Calculated properties

LaCu3Fe4O12 (Im-3)
functional: PBE+U
total magnetic moment per atom: 0.00 μB per atom

RbLaSe2 (R-3m, #166)
functional: r²SCAN+rVV10
total magnetic moment per atom: 0.00 μB per atom

lithium hexafluoroaurate (LiAuF6) (P21/c, #14)
functional: r²SCAN
total magnetic moment per atom: 0.00 μB per atom

Eu2SiSe4 (P21)
functional: r²SCAN
remark: the magnetic order is undecided
total magnetic moment per atom: 2.00 μB per atom

BaGaGe (P63/mmc)
functional: r²SCAN
total magnetic moment per atom: 0.00 μB per atom

CrMnB (Ima2, #46)
functional: PBE
total magnetic moment per atom: 0.00 μB per atom

Pd2GaBr7 (P-1, #2)
functional: r²SCAN+rVV10
total magnetic moment per atom: 0.00 μB per atom

Ta2OsRh (P4/mmm)
functional: PBE
total magnetic moment per atom: 0.00 μB per atom

Cs2MgBr4 (Pnma)
functional: HSEsol
total magnetic moment per atom: 0.00 μB per atom

LiGdCu2F8 (I422, #97)
functional: r²SCAN
remark: the magnetic order is undecided
total magnetic moment per atom: 0.42 μB per atom

calcium zirconium oxide (CaZrO3) (R-3, #148)
functional: HSE06
total magnetic moment per atom: 0.00 μB per atom

C14 Laves phase KAu2 (P63/mmc)
functional: r²SCAN
total magnetic moment per atom: 0.00 μB per atom

NiBe2B3 (P21/m, #11)
functional: r²SCAN
total magnetic moment per atom: 0.00 μB per atom

MgMn2Ru (F-43m, #216)
functional: r²SCAN
total magnetic moment per atom: 0.00 μB per atom

Pd6Ag2B (P-3m1, #164)
functional: r²SCAN
total magnetic moment per atom: 0.00 μB per atom

TlNO2 (Cmc21)
functional: PBEsol
total magnetic moment per atom: 0.00 μB per atom

Na4Cu10S9 (P3m1, #156)
functional: r²SCAN
remark: the magnetic order is undecided
total magnetic moment per atom: 0.00 μB per atom

chromium silicon telluride (CrSiTe3) (R-3, #148)
functional: r²SCAN
remark: the magnetic order is undecided
total magnetic moment per atom: 0.60 μB per atom
experimental value: saturation moment per atom 0.572 μB (single crystal, 2 K, SQUID magnetometry)

LiThRhPb (F-43m)
functional: r²SCAN
total magnetic moment per atom: 0.00 μB per atom

Sb2AsS2 (C2/m, #12)
functional: PBE
total magnetic moment per atom: 0.00 μB per atom

CsLiSi2 (Fd-3m, #227)
functional: r²SCAN
total magnetic moment per atom: 0.00 μB per atom

Ca2AgZn2P3 (P63/mmc)
functional: r²SCAN
total magnetic moment per atom: 0.00 μB per atom

Ti2RePd (P4/mmm, #123)
functional: PBE
total magnetic moment per atom: 0.00 μB per atom

Ni6Mn3Se4S4 (R3m)
functional: PBE
total magnetic moment per atom: 0.00 μB per atom

LaPTe (P21/m, #11)
functional: r²SCAN
total magnetic moment per atom: 0.00 μB per atom

ZnCN2 (I-4m2)
functional: r²SCAN+D4
total magnetic moment per atom: 0.00 μB per atom

Ta3B2C2 (Immm, #71)
functional: PBE
total magnetic moment per atom: 0.00 μB per atom

K2RuTaO6 (P4/mmm, #123)
functional: HSE06
total magnetic moment per atom: 0.00 μB per atom

orthorhombic Cu3AsS4
functional: r²SCAN
total magnetic moment per atom: 0.00 μB per atom

La2MgCo (Pnma, #62)
functional: r²SCAN
total magnetic moment per atom: 0.05 μB per atom

NaPd2Sb2 (I4/mmm, #139)
functional: r²SCAN
total magnetic moment per atom: 0.00 μB per atom

CsTlOF2 (P4/mmm, #123)
functional: r²SCAN
total magnetic moment per atom: 0.00 μB per atom